DFT results

formula	space group	method	result	observed
monoclinic InGaO₃	C2/m	DFT (PBE)	lattice constant a 13.20 Å; lattice constant b 3.265 Å; lattice constant c 6.087 Å	-
orthorhombic LaScO3	Pnma	DFT (PBEsol)	lattice constant a 5.773 Å; lattice constant b 8.047 Å; lattice constant c 5.642 Å; density 5.875 g/cm³; mean distance to the nearest neighbour 2.147 Å; shortest distance between two atoms 2.089 Å	a = 5.791, b = 8.095, c = 5.68 Å (diffraction, on the paper's own axes), density 5.786 g/cm³ (perovskite, from unit-cell volume)